Compound	Symmetry	Case	Method	Remark	Magnetic moment [Bohr magnetons per atom]	measured
BaYAgCuO₅	P4mm, #99	+0.5% biaxial strain parallel to (001)	DFT (PBE)	doubtful	0.1	-
RuH₃	R-3c, #167	at a pressure of 4 GPa	DFT (PBE)	-	0.0	-
Mn₂SbPb	P-6m2, #187	-	DFT (PBEsol)	-	1.6	-
HfTi2VO8	P2	+1.6% biaxial strain in the (010) plane	HSE06 hybrid DFT	-	0.1	-
Mn₂PCl	P4mm, #99	-	DFT-LDA	-	0.0	-
VMoS₄	P-6m2, #187	-	PBE+D3(BJ)	-	0.1	-
CoCu₂	I4/mmm, #139	-	DFT (PBEsol)	-	0.5	-
HFeSe2	Pnnm	-	PW91	-	0.2	-
Ni3Fe	I4/mmm	+0.75% uniaxial strain along [110]	DFT (PBE)	-	1.1	unstrained Ni3Fe (Pm-3m): saturation moment per atom = 1.183 μB (magnetic induction)
TiCrCo₄	F-43m, #216	-	DFT (PBE)	-	1.2	-
KLaZrRuO₆	F-43m, #216	-	vdW-DF-cx	-	0.2	-
TaNb4VN6	P4/mmm	-	DFT (PBEsol)	-	0.1	-
hcp Co	P63/mmc	-1% biaxial strain in the (0001) plane	DFT (PBEsol)	-	1.6	unstrained Co (P63/mmc): saturation moment per atom = 1.73 μB (bulk value)
PbFe₂TiO₆	R3, #146	+1% biaxial strain parallel to (0001)	AM05	-	0.0	-
Ca₂TiVO₆	P4/mmm, #123	at a pressure of 6 GPa	DFT (PBEsol)	doubtful	0.0	-
CuCrS₂	P-3m1, #164	-	DFT (PBE)	-	0.7	-
RuCo₃GeSi₃	R3, #146	-	DFT-LDA	-	0.1	-
HgMnTe2	P-4m2	+1.5% biaxial strain in the (001) plane, other dimensions held	DFT-LDA	-	0.0	-
huntite-type LaFe₃B₄O₁₂	-	biaxially strained by +1.5% in the (0001) plane, cell otherwise fixed	r2SCAN meta-GGA	not the ground state	0.8	-
GdPtHgCd	F-43m	-	DFT (PBE)	-	1.8	-
HfMnPb₂Si₂	C2/m, #12	-	optB88-vdW	-	0.5	-
Pb2RuNbO6	P4/mmm	-	DFT (PBE)	-	0.1	-
Mo₃ReS₈	P-6m2, #187	-	r2SCAN meta-GGA	-	0.1	-
ordered Zn₀.₅Cd₀.₅Ni₂O₄	F-43m, #216	-	DFT-LDA	-	0.2	-